CaSnO3 [R-3]; TASK; calculated difference between the minimum direct gap and the fundamental gap with the TASK functional 0.31 eV
PbSi7N10 [Pc], (100) face; r2SCAN meta-GGA; surface energy 1.59 J/m2
corundum-type Ga2O3; r2SCAN meta-GGA (remark: with most of the surface rearranged); elongation of the equilibrium crystal shape 1; flatness of the crystal's equilibrium form 1.147; area fraction of the dominant facet family in the Wulff shape 57 %; ⟨γ⟩_Wulff 1.43 J/m2; energy of formation of a 5 nm nanocrystal -1.959 eV/atom; Wadell sphericity of the Wulff polyhedron 0.94
Bi(N3)3 [P-1]; r2SCAN+D4; ΔH_f 0.54 eV/atom
Th3MgBi5 [P63/mcm]; r2SCAN+rVV10; shear modulus 25 GPa; Young's modulus E 67 GPa
monoclinic double perovskite Sr2CaMoO6; an optimally tuned hybrid with spin-orbit coupling; calculated E_gap 4.30 eV; vs lab value: optical gap 2.7 eV (at room temperature, from the onset of optical absorption)
suzukiite (BaVSi2O7); r2SCAN+U; O vacancy formation energy E_vac at the surface 6.02 eV
wurtsalt ZnZrN2 [P3m1]; r2SCAN+rVV10; ΔH_f -1.18 eV/atom
BaSr2V2O8 [R-3m]; r2SCAN meta-GGA; calculated E_gap 4.12 eV
ZrNiGa [P-62m]; r2SCAN meta-GGA; elongation of the equilibrium crystal shape 1; flatness of the crystal's equilibrium form 1.11; area fraction of the dominant facet family in the Wulff shape 50 %; ⟨γ⟩_Wulff 1.981 J/m2; energy of formation of a 5 nm nanocrystal -0.452 eV/atom; Wadell sphericity of the Wulff polyhedron 0.96
ScMg2Ni [I4/mmm], (001) face; r2SCAN meta-GGA (remark: on the ScMg side of (001), next to Sc); E_a(H2* dissociation, r2SCAN) 0.28 eV; H2 dissociation barrier starting from the gas-phase molecule at the r2SCAN level 0.159 eV; r2SCAN TS energy for H2 dissociation relative to the gas-phase molecule and clean surface 0.16 eV
SrBi2O4 [C2/m], F(O); the study of a defect in HSE06 (with r2SCAN+rVV10's lattice and size correction); acceptor transition level of the defect above the valence band maximum (HSE06) 3.18 eV; distance of the deepest charge transition level from the closer band edge, calculated with HSE06 0.60 eV; HSE06 fluorine donor ionization energy 0.60 eV